| Formula | Space group | System | Method | Remark | Result | measured |
|---|---|---|---|---|---|---|
| Fe1 Mo1 Ti2 | P2/m | uniaxially strained by +2% along [001], zero transverse strain | PBE | - | net magnetization 0.12 μB per atom | - |
| Cd1 Mn1 O2 | Pmmm | - | r2SCAN | - | net magnetization 0.00 μB per atom | - |
| In1 N2 Sc1 | R-3m | -1.5% strain applied along the [0001] axis | r2SCAN | without LO-TO splitting | highest optical phonon frequency at Γ 606 1/cm | - |
| Ge2 N4 Si1 | Cc | biaxially strained by +1.5% in the (001) plane | PBEsol | - | mean in-plane stress (negative in compression) 6.535 GPa | - |
| Ge1 Sb2 Te4 | - | freestanding sheet, uniaxially strained in-plane by +1%, normal to a shortest lattice vector | r2SCAN | - | strain energy 0.526 meV/atom; σ2D (uniaxial, tensile positive) 0.854 N/m | - |
| TaMoW2 | Pmmm | - | r2SCAN | - | average volume per atom 16.3 A^3/atom | - |
| Ba4 O9 V2 | P63/m | - | PBE+U | - | heat of formation -2.93 eV/atom | - |
| Hf1 Mn1 O3 | R-3 | - | PBE | - | heat of formation -2.64 eV/atom | - |
| Ga1 In1 N1 Sb1 | Pmm2 | - | PBEsol | without LO-TO splitting | highest optical phonon frequency at Γ 539 1/cm | - |
| Hf1 Se8 Zr3 | P1 | - | SevenNet-l3i5 (machine-learned potential) | - | heat of formation -1.22 eV/atom | - |
| La2PbS4 | I-42d | - | PBE0@PBE | - | calculated min. direct gap 4.088 eV | - |
| rock salt PbSe | - | - | PBEsol | - | bulk modulus B 56 GPa | bulk modulus 54 GPa (cubic, from elastic constants) |
| Br2 Cu2 Se1 | Pmmm | - | r²SCAN+D4 | - | density of states within about 0.2 eV of the Fermi energy 0.843 states/eV per atom | - |
| Cd2 S1 Se1 | R3m | - | MS2 | - | calculated min. direct gap 1.033 eV | - |
| Mo4 S5 Se1 Te2 | P3m1 | under an applied pressure of 3 GPa | PBE+D3(BJ) | - | a-axis length 3.216 Å; lattice constant c 24.30 Å; ρ_calc 6.700 g/cm^3; average nearest-neighbor distance 2.456 Å; shortest Se–X distance (X in the first shell) 2.516 Å; distance from selenium to the furthest atom in its first coordination sphere 2.516 Å | - |
| Hf1 Se4 Sn1 | P4/mmm | - | r²SCAN+rVV10 | - | density of states within about 0.2 eV of the Fermi energy 0.557 states/eV per atom | - |
| α-Zr | P63/mmc | - | PBEsol | - | basal-plane resistivity scaling figure of merit (ρ0λ) 15.08 10⁻¹⁶ Ω m²; c-axis resistivity–mean free path product 9.598 10⁻¹⁶ Ω m²; polycrystalline Poisson's ratio ν (Hill average) 0.355; longitudinal wave velocity of the polycrystalline aggregate 4.576 km s⁻¹; transverse sound velocity vt of the polycrystalline aggregate 2.169 km s⁻¹; θD from elastic constants 257.4 K | Poisson's ratio 0.35 (298 K, grade 702, commercial purity), longitudinal speed of sound 4.698 km/s (polycrystal, ultrasonic interferometry), transverse speed of sound 2.25 km/s (polycrystal, 293 K), Debye temperature 290 K (compiled low-temperature limit) |
| cubic spinel CdIn2O4 | - | - | PBE | doubtful | hole conductivity effective mass (directional harmonic mean) 3.567 m_0 | - |
| Nb3Ag | P2/m | - | PET-OMAD-S (machine-learned potential) | - | lowest zone-center optical phonon frequency (negative if imaginary) 70.14 1/cm | - |
| Al1 Nb1 O8 Ta1 Y1 | P2 | - | mBJ | - | hole conductivity effective mass (directional harmonic mean) 2.333 m_0 | - |
| ZrCl4 | P2/c | -1.5% uniaxial strain along [010] | PBE+D3(BJ) | without LO-TO splitting | highest optical phonon frequency at Γ 396 1/cm | - |
| N3 Nb1 Ta1 Zr1 | Amm2 | -1.5% strain applied along the [100] axis | PBE | - | density of states within about 0.4 eV of the Fermi energy 0.322 states/eV per atom | - |
| Co2 Pd3 Si10 | I4/mmm | - | SevenNet-l3i5 (machine-learned potential) | doubtful: it relaxed to a cell whose proportions differ from the given one's by over 8% | bulk modulus B 133 GPa | - |
| Co1 Cu1 Fe1 Pd1 | Pmmm | biaxially strained by +3% in the (001) plane | PBEsol | - | density of states within about 0.2 eV of the Fermi energy 0.901 states/eV per atom; mean carrier speed at the Fermi energy 2.812 10⁵ m/s; degree of spin polarisation around EF -63.73 %; largest local spin magnetic moment μ_spin 2.956 μ_B; strain energy 16.68 meV/atom; mean in-plane stress (negative in compression) 6.958 GPa | - |
| GeSSe | - | sheet | PBE | doubtful | electron affinity 5.90 eV | - |
| Ga1 Te1 | - | freestanding sheet | PBEsol | without LO-TO splitting | highest optical phonon frequency at Γ 289 1/cm | - |
| Nb1 O3 Pb1 | Pm-3m | - | MACE-MPA-0 (machine-learned potential) | - | bulk modulus B 176 GPa | - |
| δ-WN | P-6m2 | -0.75% strain applied along the [11-20] axis | PBEsol | - | average volume per atom 10.0 A^3/atom | unstrained WN (P-6m2): volume 10.23 Å³/atom (diffraction) |
| Se1 Te1 W1 | P-6m2 | ordering with P-6m2 symmetry, 7% of pairs unlike | rev-vdW-DF2 | - | average volume per atom 22.9 A^3/atom | - |
| Ca2 O6 Sn1 Ti1 | P4/mmm | - | PBE | - | average volume per atom 12.6 A^3/atom | - |
| Au3 In1 Pd1 | P3m1 | - | PET-OMat-S (machine-learned potential) | without LO-TO splitting | highest optical phonon frequency at Γ 158 1/cm | - |
| As1 Ga4 P1 Sb2 | Cm | biaxially strained by +1.6% in the (001) plane | SevenNet-0 (machine-learned potential) | - | average volume per atom 26.1 A^3/atom | - |